First-principles data

r2SCAN-L gives CaMg6Sc [P-6m2] a computed E_gap of 0.00 eV.
PBEsol predicts that NScSnTi [#187] has a heat of formation of -1.31 eV/atom.
HLE16 predicts that GaAlN2 [P-4m2] has a computed E_gap of 3.50 eV.
rVV10 predicts that Ge₃Se₁₂SiSn₄ [#1] has a bulk modulus B0 of 25 GPa.
HSE06 predicts that Zn2GeTe4 [I-42m] has a lowest zone-center optical phonon frequency (negative if imaginary) of 56.11 1/cm.
r2SCAN gives Rb2K2SeS [Pmn21] a lowest zone-center optical phonon frequency (negative if imaginary) of 47.36 1/cm, a mean high-frequency relative permittivity of 3.329 and a polarization-averaged long-wavelength refractive index of 1.825.
r2SCAN predicts that zinc diphosphide [#194] (keeping the HgP₂ lattice) (remark: doubtful: it relaxed to a cell whose proportions differ from the given one's by over 8%; without LO-TO splitting) has a maximum zone-center phonon frequency (no LO-TO splitting) of 528 1/cm.
SOGGA11 predicts that Ba₃O₉W₂ [#166] has a mean high-frequency relative permittivity of 4.630, a polarization-averaged long-wavelength refractive index of 2.152 and a ne − no of -0.153.
r2SCAN+D3(BJ)-ATM gives Sc4La3BiO12 [P1] (+2% biaxial strain in the (001) plane) a mean high-frequency relative permittivity of 4.803 and a polarization-averaged long-wavelength refractive index of 2.192.
r2SCAN gives Ti2Si3C5 [R3m] a lattice constant a of 3.163 Å, a c of 39.48 Å, a D_calc of 3.496 g/cm^3 and an avg. NN distance rNN of 1.926 Å.
HSE06+D3(BJ) gives I₄NbZn [#12] (remark: without LO-TO splitting) a maximum zone-center phonon frequency (no LO-TO splitting) of 232 1/cm.
mTASK predicts that Ga2B2P3Sb [R3m] has a harmonic average of the effective mass of holes over crystal directions of 0.220 m0.
GFN1-xTB (tight binding) gives WC-type ZrSe [P-6m2] a density of states within about 0.4 eV of the Fermi energy of 2.943 states/eV per atom.
HSE06 gives Mg₂O₃Zn [#71] a computed E_gap of 4.73 eV.
SOGGA gives Al₈CoFeMn₂ [#139] a magnetic moment per atom of 0.22 Bohr magnetons per atom.
PBEsol gives ThCr2Si2-type GdIr₂Si₂ (under biaxial strain of -1% in the (001) plane) a magnetic moment per atom of 0.00 Bohr magnetons per atom.
vdW-DF3-opt2 predicts that Al₃Mo [#194] has a density of states within about 0.2 eV of the Fermi energy of 0.734 states/eV per atom.
HSE12s predicts that NaBiS2 [R-3m] has a computed E_gap of 2.13 eV. Measurements on NaBiS2 (alloy, Fm-3m) find a band gap of 1.4 eV (nanostructure, optical absorption).
HSE06 predicts that Hf3SiO8 [Immm] has a computed E_gap of 4.41 eV.
rSCAN predicts that Ga2AlSb3 [C222] (remark: doubtful: it includes the strain energy of another functional's geometry) has a heat of formation of -0.25 eV/atom.
WC predicts that B1 aluminium nitride has a computed E_gap of 4.65 eV. Experimentally, AlN (phase not stated) has a band gap of 6.2 eV (298 K, second group's measurement, ±0.1 eV, optical absorption).
PBEsol gives Ca₂GaO₆Sb [#12] a volume of 11.5 Å^3/atom.
PBEsol gives AlNiSc [#194] a mean ρ0 × λ over crystal directions of 11.76 10⁻¹⁶ Ω m², a (ρλ)_ab of 15.15 10⁻¹⁶ Ω m², a product of resistivity and electron mean free path along the c direction of 8.115 10⁻¹⁶ Ω m², a polycrystalline Poisson's ratio ν (Hill average) of 0.304, a longitudinal sound velocity vl (polycrystalline) of 6.101 km/s and a polycrystalline transverse sound velocity of 3.237 km/s.
PBEsol gives Ni₂P₂Y [#164] a phonon-limited in-plane resistivity ρab at room temperature of 16.00 μΩ cm, an e-ph resistivity at room temperature (I ∥ c) of 18.80 μΩ cm, a dimensionless electron–phonon coupling λel-ph of 0.315 and an electron mean free path λ (300 K) of 7.433 nm.